antifluorite Be2B (Fm-3m) by r²SCAN+D3 → bulk modulus 152 GPa [expt.: bulk modulus = 124 GPa (298 K, adiabatic)]
Li₂In₂SiS₆ (Cc) by B3LYP → lattice constant a 12.394 Å, lattice constant b 7.220 Å, lattice constant c 12.382 Å, cell angle β 109.94 degrees [expt.: a = 12.074, b = 7.022, c = 12.08 Å (single crystal, 296 K, single-crystal diffraction, on the paper's own axes)]
RbSc(SeO₃)₂ (P6₃mc), geometry: r2SCAN by B3LYP → computed band gap 6.22 eV [expt.: optical gap = 4.9 eV (298 K, UV-vis diffuse reflectance)]
cotunnite-type PbBr2 (Pnma) by r²SCAN0 → computed least direct gap 5.13 eV [expt.: band gap = 4.1 eV (8 K, two-photon excitation spectroscopy)]
pyrite FeS₂ by LAK → lattice constant a 5.983 Å [expt.: a = 5.44 Å (pyrite)]
rocksalt ZrN by B3LYP → volume 12.2 Å³/atom [expt.: volume = 11.99 Å³/atom (diffraction)]
TlGaTe2 (I4/mcm) by HSEsol → computed least direct gap 0.76 eV
alpha-Cr by BEEF-vdW → volume 12.1 Å³/atom [expt.: volume = 11.99 Å³/atom (diffraction)]
hcp Zn (P6₃/mmc) by revTPSS → bulk modulus 94 GPa [expt.: bulk modulus = 70 GPa (polycrystal, 293 K)]
SmScO3 (Pnma) by BLYP (remark: of the electrons alone, at long wavelengths) → refractive index 2.18, birefringence 0.0617 [expt.: SmScO3 (Pnma): refractive index = 2.07 (film, ellipsometry at 400 nm)]
yttrium iron garnet (Y₃Fe₅O₁₂) by r²SCAN+D4 → lattice constant a 12.324 Å [expt.: a = 12.37 Å (garnet)]
wurtzite-derived Zn₂PN₃ by r²SCANh → computed least direct gap 4.76 eV
sulvanite Cu₃NbS₄ (P4̄3m) by PBE → lattice constant a 5.541 Å [expt.: a = 5.5 Å (X-ray diffraction)]
cubic perovskite KMnF₃ (Pm3̄m) by RPBE → bulk modulus 51 GPa [expt.: bulk modulus = 64.89 GPa (cubic perovskite, 298 K, adiabatic, from single-crystal elastic constants, ultrasonic pulse)]
AuCu3-type YbIn₃ by r²SCAN → cohesive energy 2.80 eV per atom
alunite (KAl₃(SO₄)₂(OH)₆) by vdW-DF-cx → longitudinal speed of sound 6.85 km/s, transverse speed of sound 4.31 km/s, Debye temperature 658 K
spinel CdIn₂O₄ (Fd3̄m) by B3LYP → lattice constant a 9.284 Å [expt.: a = 9.165 Å (spinel)]
orthorhombic LiGaS₂ by B3LYP → computed least direct gap 4.30 eV [expt.: band gap = 4.15 eV]
Be (P6₃/mmc) by HSE06+D3 → bulk modulus 136 GPa [expt.: bulk modulus = 112 GPa (polycrystal, 298 K)]
InSb₂S₄Cl (C2/m) by r²SCANh → computed least direct gap 2.32 eV [expt.: band gap = 1.8 eV (UV-vis diffuse reflectance)]
minium (Pb₃O₄) by PBE0 → lattice constant a 8.939 Å, lattice constant c 6.605 Å [expt.: a = 8.788, c = 6.551 Å]
Os (P63/mmc) by B3LYP → Debye temperature 467 K [expt.: Debye temperature = 500.15 K]
CuFeSe₂ (P4̄2m) by LAK → formation energy -0.41 eV/atom
skutterudite CoAs₃ by B3LYP → computed band gap 0.67 eV [expt.: band gap = 0.25 eV (skutterudite, approximate)]
Cr2O3 (R-3c) by HSEsol → computed band gap 4.43 eV [expt.: band gap = 3.3 eV (crystalline)]
CaAlSiN₃ (Cc) by r²SCAN → formation energy -1.53 eV/atom
LaPd2As2 (I4/mmm) by SCAN → longitudinal speed of sound 4.42 km/s, transverse speed of sound 2.16 km/s, Debye temperature 268 K [expt.: Debye temperature = 261 K (calorimetric, low-temperature specific heat)]
Sn₂P₂S₆ (Pc), geometry: r2SCAN by HLE17 → computed least direct gap 2.83 eV
AlVTe₂O₈ (P2₁/c) by vdW-DF-cx → formation energy -1.91 eV/atom
Hg₂SO₄ (P2/c) by r²SCANh → computed least direct gap 3.98 eV
CsCeCdSe₃ (Cmcm) by LDA → formation energy -1.27 eV/atom
magnesite (MgCO₃) by vdW-DF3-opt2 → formation energy -2.21 eV/atom [expt.: formation enthalpy = -1113.6 kJ/mol (magnesite, 298 K, assessed for consistency with phase equilibria)]